DFT results

MnIrBe2 (space group Fm-3m) by DFT-r2SCAN => calculated band gap 0.0 eV
Mn7Zr2S11 (space group C2/m) by DFT-HSE06 => calculated band gap 1.5 eV
RbPt2Te3 (space group R-3m) by DFT-HSE06 => calculated band gap 1.0 eV
Sr2RhTaO6 (space group I4/m) by DFT-HSE06 => calculated band gap 3.0 eV
W4IrBC3 (space group P63mc) by DFT-r2SCAN => calculated band gap 0.0 eV
Cs2NaBi (space group P63/mmc) by HSEsol => calculated band gap 0.6 eV
CsLiSi2 (space group I-42d) by DFT-r2SCAN => calculated band gap 2.2 eV
Ba2La2CoTe2O12 (space group R-3) by r2SCAN+U => calculated band gap 3.2 eV
B12O17Cl2 (space group C2) by r2SCAN+rVV10 => calculated band gap 5.3 eV
K4MgZnSn2 (space group Pmma) by DFT-HSE06 => calculated band gap 0.0 eV
PbOsO3 (space group Fd-3m) by DFT-r2SCAN => calculated band gap 0.0 eV
cubic Na3AlH6 by DFT-r2SCAN => calculated band gap 3.1 eV
Lu2Ni2Sn (space group Cmmm) by DFT-r2SCAN => calculated band gap 0.0 eV
half-Heusler LiCaP by an optimally tuned hybrid => calculated band gap 3.0 eV
AgMgAlF6 (space group P42/mmc) by DFT-HSE06 => calculated band gap 5.2 eV
NaLu2NbO6 (space group Pc) by DFT-HSE06 => calculated band gap 5.2 eV
monoclinic LaTaO4 (space group P21/c) by DFT-r2SCAN => calculated band gap 4.0 eV
K2ZnS2 (space group Ibam) by DFT-HSE06 => calculated band gap 3.9 eV; vs observed: band gap = 3.9 eV (powder, diffuse reflectance)
CsCaCl3 (space group P63/mmc) by DFT-HSE06 => calculated band gap 6.7 eV
tetragonal BiOBr (space group P4/nmm) by HSEsol => calculated band gap 3.0 eV; vs observed: band gap = 2.64 eV (PbFCl type)
vaterite LuBO3 (space group C2/c) by PBE0 => calculated band gap 8.1 eV
SrGaO(BO3) (space group R3) by DFT-HSE06 => calculated band gap 5.2 eV
YbSnO3 (space group R-3) by DFT-r2SCAN => calculated band gap 0.0 eV
TlHg3O2F3 (space group Cm) by DFT-HSE06 => calculated band gap 2.7 eV